DFT results

Cs2Ge2Br3I3 in Pmmm, at 0.5 GPa | HSE06@PBE | calculated E_gap: 1.02 eV
monoclinic SnGeSi4N8 in Pm, no. 6 | GGA-PBEsol | calculated E_gap: 2.76 eV
tetragonal SrAl2ZrO6 in P4/mmm, no. 123 | GGA-PBEsol (remark: doubtful) | calculated E_gap: 1.74 eV
arsenolite (arsenic trioxide) | rev-vdW-DF2 | calculated E_gap: 4.02 eV [expt.: band gap 4.0 eV (senarmontite type)]
monoclinic MgZn3O4 in Pm, no. 6 | HSE06@PBE | calculated E_gap: 2.99 eV [expt.: MgZn3O4 (alloy, P63mc): band gap 3.83 eV (film, optical absorption)]
hexagonal MoWS4 in P-6m2, no. 187 | LDA (VWN) | calculated E_gap: 0.84 eV [expt.: MoWS4 (alloy, P63/mmc): band gap 1.4 eV (photoluminescence at ambient conditions)]
rhombohedral ZrSi7C8 in R3m, no. 160 | GGA-PBE | calculated E_gap: 0.90 eV
orthorhombic MnCoPtNi5 in Pmmm, no. 47 | GGA-PBE | calculated E_gap: 0.00 eV
rhombohedral yttrium orthoaluminate in R32, no. 155 | GGA-PBEsol | calculated E_gap: 4.13 eV
Na3OI in Pm-3m, +2.4% biaxial strain in the (001) plane, other dimensions held | HSE06@PBE | calculated E_gap: 3.28 eV
CdMnCl4, sheet, -2% uniaxial strain in its plane, at right angles to a shortest lattice vector | HSE | calculated E_gap: 4.76 eV
cubic LuHg in Pm-3m, no. 221, same cell size and shape as LuAu | GGA-PBE | calculated E_gap: 0.00 eV
tetragonal Sc2Pd3Al3 in P-4m2, no. 115, (001) biaxial strain, ε = +0.75% | GGA-PBEsol | calculated E_gap: 0.00 eV
trigonal Mg3Zn5O8 in P3m1, no. 156, P3m1 ordering, 38% unlike pairs | GGA-PBE | calculated E_gap: 1.33 eV
SnCdS2, two-dimensional crystal, same cell size and shape as SnCdSe2 | HSE06@PBE | calculated E_gap: 2.20 eV
SnSi5C6 in P3m1, -1.5% biaxial strain in the (10-10) plane | HSE06@PBE | calculated E_gap: 1.62 eV